Task: estimate the DFT (r2SCAN) result for CoNi$_8$(01-11) (space group P-3m1, #164).
Answer: surface energy 2.42 J/m2

Q: What does r2SCAN+rVV10 give for ZnGeTeO$_6$ (space group P4$_2$nm, #102)?
A: The shear modulus is 104 GPa and the Young's modulus is 267 GPa.

Q: What does hybrid DFT (HSE06) give for zincblende magnesium telluride?
A: The calculated least direct gap is 3.27 eV, the calculated band gap with spin-orbit coupling is 2.99 eV, the density is 3.73 g/cm³ and the energy above competing phases is -505 meV/atom.
Measurements on it find a band gap of 3.5 eV (quoted in the Experimental column of Table 1). Measurements on MgTe (phase not stated) find a density of 3.86 g/cm³.

Q: What does DFT-PBEsol give for a neutral C vacancy in Zr3NbC4 (space group C2/m) (C-rich)?
A: The defect formation energy is 0.59 eV.